{"formula": "CuAl2-type In₂Cu", "xc": "HISS", "calculated band gap Eg [eV]": 0.00}
{"formula": "HgNO₂ (mercury(I) nitrite)", "sg": "P2₁/c", "case": "at 6 GPa", "xc": "HSE06+D3(BJ)", "calculated band gap Eg [eV]": 2.44}
{"formula": "NaLuP₂O₆", "sg": "R3", "xc": "HISS", "calculated band gap Eg [eV]": 3.34}
{"formula": "CsSrCO₃F", "sg": "P6̄m2", "case": "+0.75% biaxial strain in the (11-20) plane", "xc": "DD-RSH-CAM", "calculated band gap Eg [eV]": 9.05}
{"formula": "CaAgZnAl2", "sg": "Imm2", "case": "on the lattice of SrAgZnAl2", "xc": "DFT-HSE06", "calculated band gap Eg [eV]": 0.00}
{"formula": "In4Co", "sg": "I4/mmm", "xc": "DFT-HSE06", "calculated band gap Eg [eV]": 0.00}
{"formula": "SbSBr (antimony sulfide bromide)", "sg": "C2/m", "experiment": "SbSBr (Pnma): optical gap = 2.2 eV (approximate, light absorption)", "xc": "LDA (VWN)", "calculated band gap Eg [eV]": 1.25}
{"formula": "PtPd₂Al", "sg": "Fmmm", "xc": "DFT-HSE06", "calculated band gap Eg [eV]": 0.00}
{"formula": "PbCu₂O₃", "sg": "P2/m", "xc": "DFT-HSE06", "calculated band gap Eg [eV]": 0.00}
{"formula": "TiSi4C5", "sg": "P3m1", "xc": "optB88-vdW", "calculated band gap Eg [eV]": 1.06}
{"formula": "InAl₃P₃As", "sg": "Pm", "case": "on the lattice of GaAl3P3As", "xc": "DFT-HSE06", "calculated band gap Eg [eV]": 2.04}
{"formula": "Sc2O3", "sg": "P63/mmc", "experiment": "Sc2O3 (Ia-3): band gap = 6.3 eV", "xc": "DFT-HSE06", "calculated band gap Eg [eV]": 4.73}
{"formula": "KLaSe₂", "sg": "R3̄m", "xc": "r2SCAN+SOC", "calculated band gap Eg [eV]": 2.50}
{"formula": "VZn₃", "sg": "Pm3̄m", "xc": "DFT-HSE06", "calculated band gap Eg [eV]": 0.00}
{"formula": "HP1-silicon(IV) sulfide", "sg": "P2₁/c", "case": "+2.4% uniaxial strain along [010], other dimensions held", "xc": "rVV10", "calculated band gap Eg [eV]": 2.98}
{"formula": "Si₂O₃ (disilicon trioxide)", "sg": "P2₁/c", "xc": "DFT-PBEsol", "calculated band gap Eg [eV]": 0.93}
{"formula": "Na₄Li₂PSb", "sg": "Amm2", "xc": "DFT (LDA)", "calculated band gap Eg [eV]": 0.59}
{"formula": "Mg2CuInSe4", "sg": "I-42m", "xc": "DSH", "calculated band gap Eg [eV]": 2.56}
{"formula": "K2Ca2IBr5", "sg": "P1", "xc": "RS-DDH+SOC", "calculated band gap Eg [eV]": 6.67}
{"formula": "LiSrAs", "sg": "P6̄m2", "xc": "CAM-B3LYP", "calculated band gap Eg [eV]": 3.83}
{"formula": "Mg6ZrS8", "sg": "Fm-3m", "xc": "DFT-PBEsol", "calculated band gap Eg [eV]": 1.88}
{"formula": "In₃GaSe₂S₂", "sg": "Cm", "case": "at 1.5 GPa", "xc": "B1WC", "calculated band gap Eg [eV]": 1.91}
{"formula": "CsRb₂WO₃F₃", "sg": "R3", "xc": "DD-RSH-CAM", "calculated band gap Eg [eV]": 8.90}
{"formula": "In₅P₄Sb", "sg": "I4̄m2", "case": "-3% biaxial strain in the (001) plane, other dimensions held", "xc": "DFT-r2SCAN", "calculated band gap Eg [eV]": 0.65}